Q: What does PBE+D3(BJ) give for SnSb2O4 (space group R-3m, No. 166) (at 1 GPa)?
A: The density of states at the Fermi level is 0.175 states/eV per atom.

Q: What does PET-MAD-S 1.6 (machine-learned potential) give for RbLuF4 (space group R-3m)?
A: The elastic constant C44 is 30.13 GPa, the Poisson's ratio (Hill average) is 0.299, the longitudinal speed of sound in a polycrystal is 4.100 km/s, the transverse speed of sound in a polycrystal is 2.197 km/s and the elastic Debye temperature is 288.0 K.

Experiment gives unstrained SrZrO3 (Pnma) a volume of 13.79 Å³/atom (diffraction).
Q: What does DFT-r2SCAN give for strontium zirconium trioxide (SrZrO3) (space group Pnma, No. 62) (-2% uniaxial strain along [010])?
A: The volume is 13.8 Å³/atom.

Task: estimate the DFT-PBE result for RuAg (space group Cmmm) (at 9 GPa).
Answer: net magnetic moment 0.39 μB/atom

Q: What does PET-MAD-S 1.6 (machine-learned potential) give for La2Pd3IrSi4 (space group P4mm, No. 99)?
A: The shear modulus (Hill average) is 42.43 GPa, the Young's modulus (Hill average) is 113.5 GPa, the elastic constant C11 is 176.9 GPa, the elastic constant C12 is 64.96 GPa, the elastic constant C13 is 98.75 GPa and the elastic constant C33 is 171.0 GPa.

Experiment gives unstrained BaZrO3 (Pm-3m) a density of 6.26 g/cm³ (pycnometry).
Task: estimate the DFT-PBE result for cubic barium zirconium oxide (-1.6% biaxial strain in the (110) plane).
Answer: density 6.173 g/cm³, mean distance to the nearest neighbour 2.268 Å, shortest distance from Ba to its first shell of neighbours 2.947 Å, longest distance from Ba to its first shell of neighbours 3.028 Å and strain normal to the (110) plane 1.079 %

Task: estimate the PET-OMat-S (machine-learned potential) result for Pt5InAs (space group P4/mmm) (on the lattice of Pt5InSi).
Answer: lowest optical phonon at the zone centre (negative if imaginary) 66.58 cm⁻¹

Task: estimate the DFT-PBE result for cubic lead hafnium oxide.
Answer: formation energy -2.47 eV/atom